First-principles data

Within DFT-PBE, tetragonal Ti2PdPtGeSi [#115] (2 + 2 superlattice) is found to have an average volume per atom of 17.4 Å3/atom.

Ruddlesden–Popper Li2SrNb2O7 [#139] was studied in MACE-MPA-0+D3(BJ) (machine-learned potential), where its average volume per atom equals 12.0 Å3/atom. Experimentally, it has a volume of 11.76 Å³/atom (diffraction).

Within PET-OMat-S (machine-learned potential), tetragonal AlGaPAs [#115] (4 + 4 superlattice) is found to have an average volume per atom of 22.2 Å3/atom.

trigonal HfCrCN [#156] was studied in MACE-MPA-0 (machine-learned potential) (remark: not the ground state), where its average volume per atom equals 10.5 Å3/atom.

Within DFT-r2SCAN, tetragonal Sr2Ca2As2O [#139] (1 + 1 superlattice) is found to have an average volume per atom of 25.8 Å3/atom.

cubic AlP was studied in DFT-r2SCAN, where its average volume per atom equals 20.5 Å3/atom.

Within PET-OMat-S (machine-learned potential), FeCo3 [Pmm2] is found to have an average volume per atom of 10.7 Å3/atom.

Within DFT-PBEsol, tetragonal KLaTi2O6 [#123] is found to have an average volume per atom of 11.8 Å3/atom.

Within EAM (force field), orthorhombic Ta2Mo [#69] is found to have an average volume per atom of 17.1 Å3/atom.

Within DFT-PBE, GdScO3 [P-3m1] (2 + 2 superlattice) is found to have an average volume per atom of 12.8 Å3/atom. In the lab, GdScO3 (Pnma) shows a volume of 12.47 Å³/atom (diffraction).

A15 Mo3Si [Pm-3n] was studied in PET-OMat-S (machine-learned potential), where its average volume per atom equals 14.7 Å3/atom. In the lab, it shows a volume of 14.61 Å³/atom (diffraction).

WNbMo2 [Fm-3m] was studied in PET-OMat-S (machine-learned potential), where its average volume per atom equals 16.4 Å3/atom.